- cotunnite-type SrH2 (Pnma), (001) surface, 10.8 Å film: r²SCAN IP 4.6 eV
- TaMoSe$_{4}$ (P$\bar{6}$m2, #187), Bi-on-Mo substitution ($\mathrm{Bi_{Mo}}$), substitution level 1/4: r2SCAN+rVV10 (remark: doubtful) near-Fermi-level density of states (DOS, window half-width ≈ 0.4 eV) 0.538 states/eV per atom
- GaPO4 (C2221), (110) surface, 5.0 Å film: HSE06@PBE calculated smallest valence-to-conduction band gap at the same k-point 6.415 eV; vs experiment: bulk GaPO4 (P3121): band gap = 7.1 eV
- Li$_{2}$AlGaTe$_{4}$ (I$\bar{4}$, #82): MS2 calculated energy gap 2.0 eV
- TiSi (Cmmm), (010) surface, 8.3 Å film: PBEsol near-Fermi-level density of states (DOS, window half-width ≈ 0.2 eV) 0.845 states/eV per atom
- fcc nickel(001) surface, d$_{slab}$ = 15.6 Å: PBE calculated energy gap 0.0 eV; vs experiment: bulk Ni (Fm-3m): band gap = 0 eV (a metal, no gap)
- antiperovskite lithium oxybromide, neutral native Li interstitial ($\mathrm{Li_{i}}$), 40-site supercell, all Δμ = 0 relative to the elemental phases: PBEsol formation enthalpy 3.2 eV
- In2SeS (R3m), sheet, 1 layer: r²SCAN (remark: doubtful) electron affinity (EA) 4.2 eV
- HgIn2, (100) film, about 9 Å thick, with Zn for the outermost Hg: vdW-DF-cx work function Φ 3.7 eV
- K4ZnAs2 (R-3m), neutral K vacancy (10-fold site), 28-atom cell, from the pure elements: SevenNet-l3i5 (machine-learned potential) formation enthalpy 1.1 eV
- ScInO$_{3}$(11$\bar{2}$0) surface (R3c, #161), d$_{slab}$ = 8.1 Å: PBEsol surface energy 1.4 J/m^2
- Mo$_{2}$SeTe$_{3}$ (Pmn2$_{1}$, #31), nanosheet, 2-layer-thick film: vdW-DF-cx (remark: doubtful) electron affinity (EA) 3.8 eV
- C38-type manganese aluminum germanide(100) surface, d$_{slab}$ = 7.7 Å: PBEsol work function Φ 4.7 eV
- Hf$_{5}$CN$_{4}$ (R$\bar{3}$m, #166), neutral O interstitial defect ($\mathrm{O_{i}}$), 30-site supercell, all Δμ = 0 relative to the elemental phases: LDA (remark: doubtful: it includes the strain energy of another functional's geometry) formation enthalpy -1.5 eV
- Cu$_{2}$InGaO$_{4}$ (Pmma, #51), neutral missing Cu atom ($\mathrm{v_{Cu}}$) (site 2 of 2), periodic cell with 32 atoms: r²SCAN mean outward displacement of first-shell atoms from the defect site 0.067 Å, displacement d$_{max}$ of the most displaced host atom 0.067 Å
- VWN2 (P-6m2), Co substituting for V (site 1 of 2), 11.1% Co: PBEsol near-Fermi-level density of states (DOS, window half-width ≈ 0.4 eV) 0.445 states/eV per atom, spin polarisation of the electronic states near the Fermi level -7.15 %, total spin magnetic moment of the cell 2.168 μB, max. atomic spin moment m$_{s}$ 1.476 μB
- Mg2CdZn2Te5 (Imm2): HSE06 calculated energy gap 2.2 eV
- B20 NiSi (P213), (001) surface, 6.7 Å film: WC work function Φ 4.6 eV; vs experiment: NiSi (Pnma): work function = 4.7 eV
- Hf$_{4}$ZrTi$_{2}$IrSi$_{8}$ (Pm, #6): r2SCAN+SOC (remark: doubtful: it includes the strain energy of another functional's geometry) mixing energy relative to Hf$_{4}$Ti$_{3}$IrSi$_{8}$ and Hf$_{4}$Zr$_{3}$IrSi$_{8}$ in the Pm structure -0.539 meV per atom
- Cs$_{2}$MnS$_{2}$ (Ibam, #72): PBE magnetic moment per atom 1.0 Bohr magnetons per atom
- CuPt-ordered InGaAs$_{2}$ (R3m, #160), Mg-on-In substitution ($\mathrm{Mg_{In}}$), substitution level 1/7: PBE+D3(BJ) (remark: doubtful: it includes the strain energy of another functional's geometry) ΔE$_{sub}$ 0.1 eV
- CrAsBr (P3m1, #156), nanosheet, 4-layer-thick film: rev-vdW-DF2 calculated energy gap 0.0 eV
- Cd$_{2}$Zn$_{4}$S$_{3}$Se$_{3}$ (Cm, #8): MACE-MPA-0 (machine-learned potential) elastic Debye temperature θ$_{D}$ 249.7 K
- GaAl$_{2}$N$_{3}$ (P6$_{3}$mc, #186), C-on-N substitution ($\mathrm{C_{N}}$) (next to 1 Al and 3 Ga), 16.7% C doping: PBE+D3(BJ) calculated largest energy gap near the Fermi level 1.452 eV, calculated energy gap between occupied and unoccupied states 0.000 eV; vs experiment: GaAl2N3 (alloy, P63mc): band gap = 4.87 eV (film, optical transmittance and reflectance)